First-principles data

Experiment gives C3H6N2S (P21/c) at ambient pressure a volume of 9.55 Å³/atom (120 K, diffraction). Calculations on C₃H₆N₂S [P2₁/c] (at 2 GPa) with LDA yield an atomic volume of 7.8 Å^3/atom.
Calculations on tantalum hafnium nitride (TaHf₇N₄) [P3m1] (-1.6% biaxial strain in the (0001) plane) with r²SCAN yield a cell length a of 3.150 Å, a c-axis lattice parameter of 20.69 Å, a density of 13.88 g cm⁻³, a mean NN distance of 2.233 Å, a d_min(N–first shell) of 2.195 Å and a maximum first-shell bond length around nitrogen of 2.258 Å.
Calculations on Zr3Ti3Ga2 [P-6m2] with GGA-PBEsol yield a formation enthalpy of -0.30 eV/atom.
With DSH, we obtain for InSbF₆ [R3̄] a calculated minimum direct band gap of 6.551 eV.
Calculations on VIr2Co [Pmmn] with PET-OMat-S (machine-learned potential) yield a shear modulus (VRH average) of 125.8 GPa, an E_Hill of 326.4 GPa, a Poisson's ratio (Voigt–Reuss–Hill average) of 0.297, a speed of sound (longitudinal, polycrystalline) of 5.281 km/s, a transverse wave speed cT in a polycrystalline solid of 2.836 km/s and a Debye temperature (elastic) of 399.8 K.
Calculations on CrFe2S4 [P-1] with HSE06 yield a calculated band gap of 0.00 eV.
Calculations on C₄H₉NS₃ [P2₁2₁2₁] with LDA yield a calculated minimum direct band gap of 1.710 eV.
Calculations on ordered Hg₀.₅Zn₀.₅Se₀.₅Te₀.₅ [C2] (P1 order with 50% unlike pairs) with Stillinger-Weber (force field) yield a transverse wave speed cT in a polycrystalline solid of 1.789 km/s and a Debye temperature (elastic) of 196.6 K.
With r²SCAN+D3(BJ), we obtain for CO [Pnma] an atomic volume of 19.8 Å^3/atom.
Calculations on AgPS [Pnma] with HSE06 yield an atomic volume of 20.9 Å^3/atom.
Calculations on C₄H₁₂F₄O₂Se₂Sn₂ [P1̄] with rVV10 yield a directional harmonic mean hole mass ⟨1/mh*⟩⁻¹ of 2.596 m0.
As measured, AsS (P21/c) has a volume of 24.94 Å³/atom (293 K, diffraction). Calculations on AsS [F4̄3m] with rev-vdW-DF2 yield an atomic volume of 26.1 Å^3/atom.
Calculations on NdOI [P4/nmm] with LDA+U+SOC yield a maximum local spin moment of 2.787 μ_B and a largest magnitude of the atomic orbital moment μL of 2.854 μ_B.
With SCAN, we obtain for ordered In₀.₅Al₁.₅BN₃ [P3m1] (at 10 GPa) an electron band mass of 0.81 m0.
Calculations on CaBaGeS₄ [P2₁/m] (-2% uniaxial strain along [100]) with PET-OMat-S (machine-learned potential) yield an atomic volume of 26.1 Å^3/atom.
Calculations on strontium lead telluride (SrPb₅Te₆) [C2/m] (-3% biaxial strain in the (001) plane) with HSE06 yield an electron band mass of 0.15 m0.
Calculations on ordered GaTe₀.₅S₀.₅ [P4/mmm] (at 3 GPa) with r²SCAN yield a cell length a of 3.890 Å, a c-axis lattice parameter of 5.510 Å, a density of 5.957 g cm⁻³, a mean NN distance of 2.751 Å, a d_min(S–first shell) of 2.751 Å and a maximum first-shell bond length around sulfur of 2.755 Å.
With SevenNet-l3i5 (machine-learned potential), we obtain for the Au-Pt compound Au₇Pt₂ [P3̄1m] a formation enthalpy of 0.02 eV/atom.
Calculations on thallium nickel aluminum fluoride (TlNiAlF₆) [P312] (+2.4% biaxial strain in the (0001) plane) with HSE06 yield an atomic volume of 16.2 Å^3/atom.
Calculations on the Ag-Sn compound Ag₃Sn [P6₃/mmc] (+1.6% biaxial strain in the (10-10) plane) with LDA (remark: doubtful) yield a density of states within about 0.2 eV of the Fermi energy of 0.276 states/eV per atom.
With GGA-PBEsol, we obtain for Zn₄Hg₂S₃Se₃ [P3m1] a directional harmonic mean hole mass ⟨1/mh*⟩⁻¹ of 0.181 m0.
With MACE-MPA-0 (machine-learned potential), we obtain for NaSrGeNbO₆ [F4̄3m] a lowest optical-branch frequency at the BZ center (negative for an imaginary mode) of -80.37 cm⁻¹.
With PET-MAD-S 1.6 (machine-learned potential), we obtain for lutetium indium oxide (Lu₆In₂O) [Fm3̄m] (+1% biaxial strain in the (001) plane) an atomic volume of 23.1 Å^3/atom.
With optPBE-vdW, we obtain for ordered Ge₀.₉Sn₀.₁ [I4̄] a density of states within about 0.2 eV of the Fermi energy of 0.030 states/eV per atom.
With MACE-MPA-0 (machine-learned potential), we obtain for aluminum bismuth sulfide (AlBiS) [Cmc2₁] (-3% biaxial strain in the (001) plane) an atomic volume of 26.8 Å^3/atom.
Calculations on Li₂Se₂BiPS₂ [Pm] with PET-MAD-S 1.6 (machine-learned potential) yield a formation enthalpy of -0.70 eV/atom.
Calculations on Ti5FeSn2O [Cm] with GGA-PBEsol yield a formation enthalpy of -0.83 eV/atom.
Calculations on rubidium zinc phosphide (RbZnP) [P6̄m2] with AFQMC yield a cohesion energy of 2.436 eV/atom.
With r²SCAN, we obtain for Mn4NiIn5 [P4/mmm] a density of states within about 0.2 eV of the Fermi energy of 0.584 states/eV per atom, a DOS spin polarization near EF of -43.30 % and a maximum local spin moment of 3.888 μ_B.
With r²SCAN, we obtain for Cu₄P₃S₄ [P1̄] (-1.6% biaxial strain in the (001) plane) an energy relative to the unstrained structure of 3.005 meV/atom and an average in-plane normal stress (+ tensile, − compressive) of -1.689 GPa.
With MACE-MPA-0 (machine-learned potential), we obtain for the Li-Zr-Pd-In compound LiZrPdIn [P4/nmm] an atomic volume of 18.7 Å^3/atom.
With GGA-PBEsol, we obtain for CdSnAs2 [Ama2] a density of states within about 0.4 eV of the Fermi energy of 0.137 states/eV per atom and an energy relative to the I4̄2d ordering of 31.29 meV/atom.